When the Al_Zn defect (site 2 of 3) in intermetallic CaMg₂Zn₉ (space group C2/m) (1/27 substitution) is calculated with DFT-r2SCAN, the energy of substitution is 0.24 eV.
When the Sn_Al defect in intermetallic PtNi₃Al₄ (space group I4/mmm) (1/16 substitution) is calculated with DFT-HSE06, the density of states within about 0.4 eV of the Fermi energy is 0.301 states/eV per atom.
When an isolated sheet of niobium titanium selenide Nb₂TiSe₆ (space group C2/m) (2 layers thick) is calculated with MS-PBEl, the density of states within about 0.2 eV of the Fermi energy is 0.557 states/eV per atom.
When the sodium lithium platinum oxide Na₂Li₂PtO₄ (space group Cm) is calculated with MACE-MPA-0 (machine-learned potential), the highest zone-center phonon frequency of the computed cell is 591.6 cm⁻¹.
We ran DFT-HSE06 on the Sn_Si defect (next to 2 Ge and 2 Si) in ordered Ge₀.₃₇₅Si₀.₆₂₅ (space group P-4m2) (1/20 substitution) and found that its energy of substitution is 0.46 eV.
We ran GFN1-xTB (tight binding) on the neutral V_Si defect (site 2 of 2) in Ge₇Si₂C₃ (space group Cm) (36 atoms per supercell) and found that its density of states within about 0.4 eV of the Fermi energy is 0.235 states/eV per atom.
We ran r²SCAN+rVV10 on As substituting for Al in τ-MnAl (space group P4/mmm) (1 in 16) and found that its density of states within about 0.4 eV of the Fermi energy is 0.497 states/eV per atom, its spin polarization near the Fermi level is -33.64 % and its maximum local spin moment is 2.845 μB.
When Ta2Pd3 (space group I4/mmm) is calculated with DFT-r2SCAN, the lattice parameter along the a axis is 2.822 Å and the c-axis length is 19.92 Å.
When the lead tin telluride PbSn₄Te₅ (space group C2/m) is calculated with DFT-r2SCAN, the calculated widest gap in the density of states around E_F is 0.311 eV and the calculated gap between the highest occupied and lowest unoccupied levels is 0.311 eV.
When In4GaAs4Sb (space group Imm2) is calculated with DFT-PBEsol, the bulk elastic modulus is 54 GPa.
When the (100) Cs₂GeF₂Cl₄ surface (space group I4/mmm) (film thickness 14.0 Å) is calculated with DFT-PBEsol, the ionization potential (IP) is 6.73 eV.
We ran DFT-r2SCAN on the Ge_B defect (site 1 of 2) in beta-ZnB₄O₇ (1/16 substitution) and found that its energy of substitution is 5.57 eV.
We ran DFT-HSE06 on the (100) intermetallic CaFeSn₃ surface (space group I4mm) (film thickness 9.4 Å) and found that its density of states within about 0.2 eV of the Fermi energy is 0.420 states/eV per atom and its spin polarization near the Fermi level is -10.80 %.
When the neutral V_Zr defect in yttrium zirconium arsenide YZrAs (space group I4/mmm) (30 atoms per supercell) is calculated with DFT-HSE06, the density of states within about 0.4 eV of the Fermi energy is 0.669 states/eV per atom.
When the (11-20) surface of Cr2InCl6 (space group P-31m) (6.2 Å film) is calculated with DFT-PBEsol, the specific surface energy is 0.16 J m⁻².
We ran DFT-PBEsol on the barium calcium iron oxide Ba₂CaFeO₆ (space group Fm-3m) and found that its calculated band gap E_g is 0.00 eV.
When the Cd_Ag defect in CuAgAsO₄ (space group I-4) (1/4 substitution) is calculated with DFT-PBEsol, the energy of substitution is -1.70 eV.
When an isolated sheet of ZrS₂I₂ (space group P-1) (1-layer) is calculated with rVV10, the calculated direct band gap is 1.497 eV.
When the Cd_Si defect in 2H-Si (1/48 substitution) is calculated with DFT-HSE06 (remark: doubtful), the calculated widest gap in the density of states around E_F is 0.375 eV and the net spin magnetization integrated over the cell is 2 μB. Experiment gives undoped Si (4-layer polytype, P63/mmc) a band gap of 1.2 eV (optical transmission).
We ran DFT-PBEsol on α-Co (space group P6₃/mmc) and found that its density of states within about 0.4 eV of the Fermi energy is 0.989 states/eV per atom, its spin polarization near the Fermi level is -45.50 % and its maximum local spin moment is 1.639 μB. In experiments on Co (P63/mmc), the ordered moment is 1.71 μB (powder, for Co).
We ran r²SCAN+D3(BJ) on a (110)-oriented surface of palladium tin phosphide Pd₇SnP₂ (space group Fmmm) (film thickness 5.9 Å) and found that its density of states within about 0.2 eV of the Fermi energy is 0.444 states/eV per atom.
When the neutral Bᵢ defect in ordered YIr₂Ge₀.₅Si₁.₅ (space group P-4m2) (30 atoms per supercell, pure elements as reference) is calculated with DFT-r2SCAN, the formation energy E_f is 1.37 eV.
When intermetallic Ta₃Nb₂Au (space group Cmmm) is calculated with DFT-HSE06, the density of states within about 0.4 eV of the Fermi energy is 0.653 states/eV per atom and the mixing energy relative to Nb₅Au and Ta₅Au in the Cmmm structure is -26.20 meV/atom.
We ran HISS on LiYS2 (space group I41/amd) and found that its calculated direct band gap is 3.414 eV.
When the neutral Pd_Ag defect in intermetallic NbPd₉Ag₂ (space group P4/mmm) (24 atoms per supercell, pure elements as reference) is calculated with TM (remark: doubtful: it includes the strain energy of another functional's geometry), the formation energy E_f is -0.01 eV.
When the (11-20) surface of Al4NP3 (space group R3m) (5.5 Å film) is calculated with DFT-HSE06, the ionization potential (IP) is 5.92 eV.
We ran DFT-r2SCAN on the (10-10) intermetallic CaPd₄Ga₂Al surface (space group R-3m) (film thickness 3.7 Å) and found that its E_vac − E_F is 3.44 eV.
When Ta₂LaGe₂C (space group P4/mmm) is calculated with DFT-PBEsol, the density of states within about 0.4 eV of the Fermi energy is 0.544 states/eV per atom.
When the (010) surface of BaV2O6 (space group C2/m) (7.5 Å film) is calculated with DFT-HSE06 (remark: doubtful: it includes the strain energy of another functional's geometry), the specific surface energy is 0.22 J m⁻².
When a (11-20)-oriented surface of titanium tungsten nitride TiWN₂ (space group P3m1) (film thickness 6.1 Å) is calculated with DFT-r2SCAN, the specific surface energy is 1.37 J m⁻².
We ran HSE12s on the (100) intermetallic Ni₃CuAl₂ surface (space group Cmmm) (film thickness 3.5 Å) and found that its density of states within about 0.2 eV of the Fermi energy is 0.446 states/eV per atom.
When FeCo4Ga3 (space group R-3m) is calculated with optPBE-vdW, the density of states within about 0.4 eV of the Fermi energy is 0.587 states/eV per atom, the spin polarization near the Fermi level is 2.52 % and the maximum local spin moment is 2.725 μB.